Calculated properties

Formula  Symmetry  Case  Functional  Remark  Result  experiment
SrCuSe2  Cmcm, No. 63  +2.4% (001) biaxial strain, out-of-plane dimension fixed  hybrid DFT (HSE06)  -  density of states within about 0.2 eV of the Fermi level 0.089 states/eV per atom  -
γ-InSe  R3m  -  optB86b-vdW  doubtful: it includes the strain energy of another functional's geometry  formation energy -0.48 eV/atom  formation enthalpy = -118 kJ/mol (rhombohedral, 298 K)
ZrPtNi3Pd  Cm  Cm order with 33% unlike pairs  BEEF-vdW  doubtful: it includes the strain energy of another functional's geometry  energy relative to the R3m order 7.088 meV/atom  -
Zr2CrN  P63/mmc, No. 194  -  hybrid DFT (HSE06)  not the ground state  density of states within about 0.2 eV of the Fermi level 0.487 states/eV per atom; spin polarisation near the Fermi level 6.12 %; largest spin moment on one atom 3.652 μB  -
SC16 gallium arsenide  Pa-3, No. 205  -  GFN1-xTB (tight binding)  -  Vickers hardness (empirical estimate) 5.061 GPa; longitudinal speed of sound in a polycrystal 4.272 km/s; transverse speed of sound in a polycrystal 2.482 km/s; elastic Debye temperature 292.3 K  GaAs (F-43m): microindentation hardness = 721 kgf/mm², longitudinal speed of sound = 5.2 km/s (293 K), transverse speed of sound = 3.35 km/s (single crystal, 300 K, piezoelectrically active shear mode), Debye temperature = 360 K (300 K)
LiTaI6  C2/m, No. 12  -  DFT (LDA)  doubtful  mean electron effective mass 0.87 m_e  -
Mg3Sn2ZnO6  P4mm, No. 99  P = 6 GPa  HSE06+D3  -  theoretical band gap 2.38 eV  -
MoCo4Ga3  I4/mmm, No. 139  -  PET-OMat-S (machine-learned potential)  -  lowest optical phonon at the zone centre (negative if imaginary) 132.8 cm⁻¹  -
Nb4Mo2C3  P3m1, No. 156  -  PET-OMat-S (machine-learned potential)  -  formation energy -0.39 eV/atom  -
Pb4HgTe5  I4/mmm  +2% biaxial strain in the (001) plane, other dimensions held  DFT (r2SCAN)  -  mean distance to the nearest neighbour 3.128 Å; shortest distance from Pb to its first shell of neighbours 3.113 Å; longest distance from Pb to its first shell of neighbours 3.369 Å  -
tetragonal bismuth oxybromide  P4/nmm, No. 129  (001) biaxial strain, ε = -1.5%  evGW0@r2SCAN  -  onset of strong absorption (10 per μm) 5.223 eV; reflectance at 589 nm 16.52 %; refractive index at 589 nm 2.370; extinction coefficient at 589 nm 0.000; refractive index at 193 nm 3.372; extinction coefficient at 193 nm 1.637  BiOBr (layered BiOBr, P4/nmm): refractive index = 2.2 (nanostructure, at 1550 nm, in the basal plane, spectral ellipsometry)
HfTi2PdNi3Sb4  Pm, No. 6  -  LAK  -  theoretical band gap 0.00 eV  -
Mn3IrRhSe8  Cm  at 4 GPa  rMS-RPBEl  not the ground state  density of states within about 0.4 eV of the Fermi level 0.477 states/eV per atom; spin polarisation near the Fermi level 12.41 %; largest spin moment on one atom 3.689 μB  -
Sr2NiPt3Si4  P-4m2, No. 115  -  PET-OMat-S (machine-learned potential)  -  volume 18.2 Å³/atom  -
Si3ZrO8  P-42m, No. 111  -  hybrid DFT (HSE06)  doubtful: it includes the strain energy of another functional's geometry  formation energy -2.67 eV/atom  -
In5AlGa2PAs7  Pm, No. 6  -  evGW@r2SCAN  -  theoretical band gap 0.80 eV  -